Calculated properties

Q: What does r2SCAN+rVV10 give for Cl2 Hg1 Pb2 S2 in C2/m?
A: The calculated smallest direct gap is 2.561 eV.

Task: estimate the HSE result for a free-standing 2D crystal of ordered Sn0.5Ge0.5S2 (in the SnGeSe4 lattice).
Answer: calculated smallest direct gap 2.072 eV

Measurements on CH4N2O (P-421m) at ambient pressure find an optical gap of 6.18 eV (optical data).
Q: What does HSE06+D3 give for tetragonal urea (CH4N2O) (P = 6 GPa)?
A: The calculated smallest direct gap is 6.986 eV and the hole mass (harmonic mean over directions) is 4.301 m_e.

Q: What does r²SCAN give for a sheet of WSSe?
A: The calculated smallest direct gap is 1.796 eV.

Q: What does rMS-RPBEl give for Fr3YLu2S6 in C2/m (at 4 GPa)?
A: The calculated smallest direct gap is 2.691 eV.

As measured, unstrained Ga2Se3 (β, Cc) has a band gap of 1.98 eV (300 K, electrical).
Task: estimate the sX-LDA result for beta-Ga2Se3 in Cc ([100], [010] shear strain component = +5.4%).
Answer: calculated smallest direct gap 1.732 eV

Q: What does HSE06@PBE give for Pb3 S2 Se2 Zn1 in P3m1?
A: The calculated smallest direct gap is 2.220 eV.

Task: estimate the PBEsol+SOC result for Mn1 O6 Pd1 Pt1 in P-31c (ferromagnetic (0001) sheets with alternating magnetization).
Answer: calculated smallest direct gap 1.189 eV

Task: estimate the r2SCAN0 result for Ca2 Cu2 O2 S2 Zn1 in I4/mmm.
Answer: calculated smallest direct gap 3.531 eV

Q: What does CAM-B3LYP give for Cl2 Hg1 N1 O3 Rb1 in P6_3/mmc (in the CsHgNO3Cl2 lattice)?
A: The calculated smallest direct gap is 8.239 eV.

Task: estimate the WC result for Au2CdGeS4 in Pmn21 (-0.8% biaxial strain in the (100) plane).
Answer: calculated smallest direct gap 1.321 eV

Q: What does WC give for tetragonal scheelite BiVO4?
A: The calculated smallest direct gap is 2.309 eV.

Task: estimate the HSE result for Al4 Ca1 Mg4 N8 Sr1 in P1 (under biaxial strain of +2.25% in the (001) plane).
Answer: calculated smallest direct gap 3.513 eV, energy relative to the unstrained cell 10.11 meV/atom and mean in-plane stress, positive in tension 5.890 GPa

Q: What does GGA-PBEsol give for ordered CdSe0.5Te0.5 in P3m1 ([0001], [11-20] shear strain component = +3%)?
A: The calculated smallest direct gap is 0.149 eV.

Task: estimate the HSE result for AgLiAl2Te4 in I-4.
Answer: calculated smallest direct gap 2.736 eV

Task: estimate the HSE result for Cl6 Fr2 K1 Sc1 in Fm-3m.
Answer: calculated smallest direct gap 5.713 eV and median energy of the optical transitions 11.60 eV

Q: What does DFT-LDA give for O5 S1 W2 in P4mm ([001], [110] shear strain component = +2.4%)?
A: The calculated smallest direct gap is 0.420 eV.

Experiment gives unstrained Cl2 Hg1 (Pnma) a band gap of 4.4 eV.
Q: What does RS-DDH give for Cl2 Hg1 in Pnma (+4.5% biaxial strain in (100), no Poisson relaxation)?
A: The calculated smallest direct gap is 5.759 eV.

Task: estimate the TASK result for Ag2 Al1 Ga1 S2 Te2 in C2.
Answer: calculated smallest direct gap 2.145 eV

Q: What does TPSS give for O10 Sn3 Sr4 in I4/mmm?
A: The calculated smallest direct gap is 2.714 eV.

Q: What does HSE give for Bi1 Rh1 Se1 in P2_13?
A: The calculated smallest direct gap is 1.067 eV and the median energy of the optical transitions is 2.814 eV.

When C (diamond, Fd-3m) is measured, the smallest direct gap is 7.3 eV (298 K).
Task: estimate the PBE0 result for hexagonal diamond (C).
Answer: calculated smallest direct gap 7.082 eV

Task: estimate the SCAN+rVV10 result for Cu2 Se2 Te1 Ti1 in Imm2.
Answer: calculated smallest direct gap 0.753 eV

Q: What does mBJ give for scheelite SrWO4 in I41/a (-1.5% uniaxial strain along [110])?
A: The calculated smallest direct gap is 5.501 eV.

Task: estimate the DD-PBE0 result for Sc1 Se3 Si1 in P-31m (in the ScSiTe3 lattice).
Answer: calculated smallest direct gap 2.415 eV

Task: estimate the HSE result for KAu2PO4 in I-42m (remark: doubtful).
Answer: calculated smallest direct gap 1.835 eV

Q: What does MN15 give for F1 In1 O3 Se1 in P-1?
A: The calculated smallest direct gap is 6.836 eV and the median energy of the optical transitions is 12.55 eV.

Task: estimate the HSE result for Cu1 La3 Se7 Sn1 in P6_3.
Answer: calculated smallest direct gap 2.317 eV

Task: estimate the DD-PBE0 result for CsGaCdCl6 in P312.
Answer: calculated smallest direct gap 6.711 eV

Task: estimate the optB88-vdW result for C10H6Cl2N2S2 in P-1 (P = 4 GPa).
Answer: calculated smallest direct gap 2.130 eV

Task: estimate the HSE result for Mg2 N4 Si1 Sn1 in I-42m (+1% [001] uniaxial strain).
Answer: calculated smallest direct gap 3.254 eV, median energy of the optical transitions 8.985 eV, energy relative to the unstrained cell 0.637 meV/atom and uniaxial stress, positive in tension 1.804 GPa

Q: What does vdW-DF3-opt1 give for In1 Si1 Te3 in P-31m ([11-20], [1-100] shear strain component = +1.5%)?
A: The calculated smallest direct gap is 0.605 eV.